Q: What does rev-vdW-DF2 give for Mg2CdSn5Se8 (Pm, No. 6) ((001)-plane biaxial strain: +0.8%)?
A: The lattice constant a is 10.06 Å, the lattice constant b is 4.169 Å, the lattice constant c is 11.26 Å, the density is 5.136 g/cm³, the mean distance to the nearest neighbour is 2.698 Å and the shortest distance from Cd to its first shell of neighbours is 2.599 Å.

Task: estimate the CHGNet 0.3.0 (machine-learned potential) result for CaGa2P2 (P63/mmc) (+1.6% biaxial strain in the (0001) plane).
Answer: volume 21 Å³ per atom

Q: What does DFT (r2SCAN) give for Ga2NSb (R3m) (remark: doubtful)?
A: The mean Fermi velocity is 5.519 10⁵ m/s.

Task: estimate the DFT-PBE result for CaNi2As2 (I4/mmm, No. 139).
Answer: density 6.058 g/cm³, mean distance to the nearest neighbour 2.531 Å, lattice constant a 4.103 Å, lattice constant c 10.01 Å and mean distance from the Ca site to its 16 nearest neighbours 3.212 Å
In experiments on it, a = 4.055, c = 9.921 Å (collapsed-tetragonal ThCr2Si2-type, single crystal, 300 K, single-crystal XRD).

Task: estimate the SevenNet-l3i5 (machine-learned potential) result for MnCoPd3Fe3 (P-4m2).
Answer: volume 13 Å³ per atom

Q: What does DFT-PBEsol give for LiLaV2O7 (I-4m2) (on the lattice of LiLaNb2O7)?
A: The calculated smallest direct gap is 0.480 eV.

Task: estimate the DFT (LDA) result for selenium (P3121, No. 152) ((0001)-plane biaxial strain: -1%).
Answer: volume 23 Å³ per atom
When unstrained Se (P3221) is measured, the volume is 27.10 Å³/atom (diffraction).

Task: estimate the DFT-PBE result for SnGeSi10 (Cm, No. 8) ((100)-plane biaxial strain: -2%).
Answer: hole mass (harmonic mean over directions) 0.206 m_e, energy relative to the unstrained cell 11.04 meV/atom and mean in-plane stress, positive in tension -4.104 GPa

Q: What does DFT (LDA) give for 15R-ZnS (R3m) (started as R3m (form 2))?
A: The volume is 19 Å³ per atom.
As measured, ZnS (R3m) has a volume of 19.85 Å³/atom (15-layer polytype, diffraction).

Task: estimate the HSE06+D3(BJ)-ATM result for Y2InN3 (P-3m1, No. 164).
Answer: calculated band gap 2.3 eV

Task: estimate the DFT-PBE result for Fe4PtNi3 (C2/m, No. 12).
Answer: lattice constant a 8.165 Å, lattice constant b 3.625 Å, lattice constant c 7.239 Å, density 10.28 g/cm³, mean distance to the nearest neighbour 2.508 Å and β of the conventional cell 116.3 °

Task: estimate the PBE+D3(BJ) result for BiTaTe2Se2 (P3m1).
Answer: formation energy -0.2 eV per atom

Q: What does DFT (LDA) give for YInGa4Al2N8 (Pm, No. 6) (-1.2% axial strain in the [100] direction)?
A: The electron effective mass is 0.20 electron masses.

Task: estimate the DFT-PBEsol result for ordered Ga0.75Al0.25N (Cm, No. 8) (+1.5% axial strain in the [001] direction).
Answer: lattice constant a 11.67 Å, lattice constant b 3.150 Å, lattice constant c 5.559 Å, density 5.404 g/cm³, mean distance to the nearest neighbour 1.925 Å and shortest distance from Ga to its first shell of neighbours 1.940 Å

Task: estimate the PET-OMAD-S (machine-learned potential) result for ordered InAs0.5Sb0.5 (R-3m, No. 166) ((10-10)-plane biaxial strain: +2%).
Answer: volume 25 Å³ per atom

Task: estimate the DFT-PBEsol result for Cs3YBr6 (Fm-3m) (at 1.5 GPa) (remark: doubtful).
Answer: hole mass (harmonic mean over directions) 2.183 m_e

Task: estimate the vdW-DF2 result for In2GaB2P5 (R3m, No. 160) (remark: doubtful: it includes the strain energy of another functional's geometry).
Answer: formation energy 0.1 eV per atom

Task: estimate the GFN1-xTB (tight binding) result for SnGeSi12 (R3m, No. 160) ((0001)-plane biaxial strain: -1.5%).
Answer: volume 22 Å³ per atom

Q: What does DFT-PBE give for CsAu3O2 (P-3m1, No. 164) ((10-10)-plane biaxial strain: -2.25%)?
A: The volume is 28 Å³ per atom.

Task: estimate the DFT-PBEsol result for alpha-lithium nitride ((0001)-plane biaxial strain: -1%) (remark: without LO-TO splitting).
Answer: highest zone-center phonon 683 cm⁻¹

Q: What does DFT-PBEsol give for ordered Si3.5Ge1.5C2 (Imm2, No. 44)?
A: The volume is 14 Å³ per atom.

Task: estimate the DFT-PBEsol result for GeSi5C6 (Cm, No. 8).
Answer: hole mass (harmonic mean over directions) 0.474 m_e

Task: estimate the DFT (LDA) result for indium monosulfide (Pnnm, No. 58) (initial space group P21/c).
Answer: energy relative to the Pnnm structure 0.00 meV/atom

Q: What does DFT-PBEsol give for ordered Zr0.75Ti0.25O2 (P-43m, No. 215)?
A: The volume is 11 Å³ per atom.